DFT results

wurtzite indium nitride, at 4.5 GPa by PBEsol -> atomic volume 15.0 Å3/atom; vs experiment: InN (P63mc) at ambient pressure: volume = 15.39 Å³/atom (diffraction)
Sr2NbTiO6 (P4/mmm), at 6 GPa by PBEsol -> atomic volume 12.1 Å3/atom
Si2CO6 (C2), +2.4% uniaxial strain along [010] by MACE-MPA-0 (machine-learned potential) -> atomic volume 10.8 Å3/atom
Ti4VN5 (R-3m), +2.25% biaxial strain in the (11-20) plane by MACE-MPA-0 (machine-learned potential) -> atomic volume 9.6 Å3/atom
BaCuP (P63/mmc), +0.5% uniaxial strain along [0001] by PET-OMat-S (machine-learned potential) -> atomic volume 23.8 Å3/atom
ScBiAl2O6 (I-42m), at 2.5 GPa by LDA -> atomic volume 9.7 Å3/atom
alpha-germanium selenide (Pnma) by rev-vdW-DF2 -> atomic volume 23.5 Å3/atom; vs experiment: volume = 22.57 Å³/atom (diffraction)
Sn3GeO8 (I-42m) by MACE-MPA-0 (machine-learned potential) -> atomic volume 11.2 Å3/atom
Bi3SbSe3Te3 (Cm) by GFN1-xTB (tight binding) -> atomic volume 27.8 Å3/atom
LiAg2 (Fd-3m), +1% biaxial strain in the (001) plane by MACE-MPA-0 (machine-learned potential) -> atomic volume 20.5 Å3/atom
In3PSb2 (Imm2), +0.75% uniaxial strain along [100] by revPBE+D3 -> atomic volume 32.5 Å3/atom
fcc rhodium by CHGNet 0.3.0 (machine-learned potential) -> atomic volume 14.2 Å3/atom; vs experiment: volume = 13.75 Å³/atom (diffraction)
CoCu2Al6 (I4/mmm), at 3 GPa by LDA -> atomic volume 14.6 Å3/atom
Ba4V7O16 (I-43m) by PBE+U -> atomic volume 20.2 Å3/atom
BaCdAsF (P4/nmm) by CHGNet 0.3.0 (machine-learned potential) -> atomic volume 24.6 Å3/atom
La8Te (P-62m), +4.5% biaxial strain in the (11-20) plane by PET-OMat-S (machine-learned potential) -> atomic volume 38.0 Å3/atom
InNaO (P4/mmm) by PBEsol -> atomic volume 16.6 Å3/atom
Ga4PAsSb2 (Cm) by SevenNet-0 (machine-learned potential) -> atomic volume 25.7 Å3/atom
Ta3SnS6 (P63/mcm), -1% biaxial strain in the (11-20) plane by PBEsol -> atomic volume 20.3 Å3/atom
Ti2NbVO8 (Immm) by PET-OMat-S (machine-learned potential) -> atomic volume 11.2 Å3/atom
LaYPt4Sn4 (P4mm) by PBEsol -> atomic volume 21.9 Å3/atom
In3GaN4 (P3m1) by PBEsol -> atomic volume 14.5 Å3/atom
Hf2NbO6 (P-3m1), -0.75% uniaxial strain along [1-100] by PBEsol -> atomic volume 10.4 Å3/atom
ZnP4 (P41212) by PET-OMat-S (machine-learned potential) -> atomic volume 18.6 Å3/atom